Simulation summary

[MS2] Ba₂BiInSe₅ (Cmc2₁): ΔHf = -1.30 eV/atom
[PBE0] silver metaniobate (Pbcm): theoretical minimum direct energy gap = 4.16 eV; vs measured: band gap 2.8 eV (polycrystal, UV-vis absorption)